Compound & Symmetry & Case & Theory & Theoretical bandgap energy [eV] & expt. \\
\hline
NaAsS$_{2}$ & P2$_{1}$/c, monoclinic & on the r2SCAN structure & PBEsol with ACBN0's U's & 1.64 & band gap = 2.23 eV \\